First-principles data

Ag3NbTe4 (space group No. 215) by r²SCANh -> E_form -0.35 eV/atom
⅓ F + ⅓ H + ⅓ NC on diamond (111) at −1% strain by our DFT code (LDA) (remark: counted from the hydrogen-terminated face) -> change in surface stress -2.28 N/m
chalcopyrite BeCN2 (space group I-42d), (110) surface by DFT-r2SCAN -> IP 6.37 eV
Si: silicon with 1 F, 3 Si and 1 H added, in charge state +2, structure 7f59ad by our DFT code (PBEsol) -> E − E_initial 0.33 eV
Ruddlesden-Popper Ba2SnO4 (space group I4/mmm) by DFT-HSE06 -> theoretical lowest direct bandgap 4.72 eV
Ca3Si2P2N8 (space group No. 81) by an estimate of Ce³⁺'s light (PBEsol ΔSCF and a learned potential's force constants, scaled to measurement) -> estimated Ce³⁺ 5d→4f emission energy 2.56 eV
HF with trifluoroacetic acid, 290 °C, 10000 Pa by PySCF (B3LYP, small basis) (remark: the pressure is the additive's, beside 1,000 Pa of HF) -> proportion of the nitride etch rate attributable to the co-reactant 0.58, energy of the additive-mediated transition state on the oxide surface 0.11 eV, log₁₀ of the etch rate R_nitride in nm·min⁻¹ -1.38, log₁₀ of the selectivity S for nitride 1.95
Au on Pd(100) (substrate temperature 330 K, deposition rate 0.003 ML/s) by VASP (PBE) -> terrace diffusion barrier 0.601 eV, energy barrier for descending a step 0.497 eV, common logarithm of the number of islands per square centimeter 12.19, uncovered seed fraction at 1 ML 1.38 %, fraction of atoms incorporated into the seed layer by exchange 0.0 %
GdPd (space group Cmcm), (010) surface by RPBE -> adsorption energy of intact N2 (RPBE) -0.19 eV
MgTiF6 (space group No. 148) by G0W0 from r²SCAN -> min. Eg^dir (G0W0, r2SCAN start) 9.41 eV, difference between the direct and fundamental band gaps (G0W0 from r2SCAN) 0.00 eV
LiSbTeO6 (space group No. 146) by r²SCAN+rVV10 -> magnetic moment 0.00 Bohr magnetons per atom
SmRh2B2C (space group P4/mmm) by DFT-r2SCAN (remark: 4f moments left out) -> magnetic moment 0.00 Bohr magnetons per atom
Na2ThP2 (space group No. 166) by DFT-r2SCAN -> E_form -0.98 eV/atom
RbLi3ZnO3 (space group No. 67) by DFT-r2SCAN -> theoretical electronic band gap 3.42 eV
Nb3Ru2CuSn3 (space group No. 9), (010) surface by DFT-r2SCAN -> specific surface energy 1.90 J/m2
In2Hf4N3 (space group No. 160) by DFT-r2SCAN -> theoretical electronic band gap 0.00 eV
niobium-doped WSe2 with a dopant concentration of 10^20.65 cm⁻³, annealed at 475 °C after growth at 1100 °C, an anion share of 0.62 and a hydrogen partial pressure of 10^−1.5 bar by VASP (PBEsol) -> base-10 logarithm of the hole concentration per cm³ 20.65, acceptor level above the valence band maximum 0.0789 eV, solid solubility as log10(atoms/cm³) 21.23, dopant supersaturation -0.415 eV
WS2 doped to 10^20.1 cm⁻³ with niobium and grown at 1100 °C with the anion chemical potential a fraction 0.8 of the way from the anion-poor to the anion-rich limit by VASP (PBEsol with hybrid band edges) (remark: in holes, at the solubility limit) -> doping limit in cm⁻³ (log10) 20.50
Ca5Pd2Bi (space group No. 140) by DFT-r2SCAN -> E_form -0.72 eV/atom
Ba2InO3Cl (space group No. 129) by r²SCAN+rVV10 -> E_form -2.66 eV/atom
LaYPd2 (space group No. 38), (001) surface by RPBE -> RPBE adsorption energy of N -0.94 eV
NaN3 (space group No. 166) by the RPA on formation and cohesion (on PBE's orbitals) -> formation energy E_f at the RPA level 0.04 eV/atom, atomisation energy per atom within the random phase approximation (RPA) 3.82 eV/atom; vs measured: formation enthalpy 21.7 kJ/mol (298.15 K)
LaIr2P2 (space group P4/nmm) by DFT-r2SCAN -> theoretical electronic band gap 0.00 eV
Y2AlGe (space group No. 38) by DFT-PBE -> theoretical electronic band gap 0.00 eV
Cs4Rb6Cd2O7 (space group No. 2) by DFT-r2SCAN -> mass density 4.36 g/cm3, ΔE vs. competing phases 31 meV per atom, cohesive energy per atom 2.70 eV/atom
Ca3NiCu2 (space group No. 15), (010) surface by RPBE -> DFT-RPBE NH3 dissociation barrier starting from the gas-phase molecule 0.29 eV, DFT-RPBE NH3 dissociation barrier relative to the adsorbed molecule 0.78 eV, ETS for NH3 dissociation in RPBE 0.29 eV, adsorption energy of intact NH3 (RPBE) -0.49 eV, final-state energy EFS for NH3 dissociation (adjacent fragments, RPBE) -1.05 eV
Ba2CuFeO5 (space group No. 123) by r²SCAN+U -> atomic volume 13.7 Å³/atom
GaAs, doped with 10^19 cm⁻³ Be, grown at 850 °C with anion share 0.5 by VASP (PBEsol with hybrid band edges) -> base-10 logarithm of the hole concentration per cm³ 19.00, acceptor level above the valence band maximum 0.0202 eV, dopant supersaturation -0.491 eV
RbLuBeF6 (space group No. 11) by DFT-r2SCAN -> mass density 5.32 g/cm3, ΔE vs. competing phases -19 meV per atom, cohesive energy per atom 5.43 eV/atom
SiO2: α-quartz with 1 C, 2 O and 1 H added, and 1 Si removed, in charge state +1, structure 43ee50 by DFT-r2SCAN -> E − E_initial -1.77 eV
t-ZrO2 by DFT-r2SCAN -> atomic volume 11.3 Å³/atom; vs measured: volume 11.13 Å³/atom (diffraction)
YPdAs (space group P4/nmm), (110) surface by r²SCAN+rVV10 -> specific surface energy 1.23 J/m2